Computed values

Be1 Mg3 Te4 in Cm, No. 8
functional: r2SCAN+D3(BJ)-ATM
theoretical band gap: 2.85 eV

CsNaOsO4 in I-4
functional: PBEsol
shear modulus (Hill average): 5.43 GPa
Young's modulus (Hill average): 14.61 GPa
elastic constant C11: 28.33 GPa
elastic constant C12: 7.67 GPa
elastic constant C13: 11.53 GPa

Hf6 Pd4 Ti1 Zr1 in I4mm, No. 107
functional: PBEsol
bulk modulus: 145 GPa

Br1 Cl4 I1 S1 Tl2 in I4mm, No. 107, lattice fixed to that of Cs₂SCl₄IBr
functional: HSE06
remark: without LO-TO splitting
highest zone-center phonon frequency: 326 cm⁻¹

As1 Ga2 Sb1 in P3m1, No. 156, at 6 GPa
functional: WC
theoretical band gap: 0.00 eV
lab value: GaAs0.5Sb0.5 (alloy, F-43m) at ambient pressure: band gap = 0.81 eV

LiO in P42/mnm, at 12 GPa
functional: r2SCAN
theoretical smallest direct gap: 4.111 eV
lab value: LiO (P63/mmc) at ambient pressure: optical gap = 3.0 eV (powder, 295 K, UV/Vis diffuse reflectance)

L12 Mn₃Pt in Pm-3m, No. 221, uniaxial [110] strain of +1.2%
functional: r2SCAN
lowest optical phonon at the zone centre (negative if imaginary): 125.9 cm⁻¹

Ca2ScNbO6 in R-3
functional: HSE06
remark: without LO-TO splitting
highest zone-center phonon frequency: 830 cm⁻¹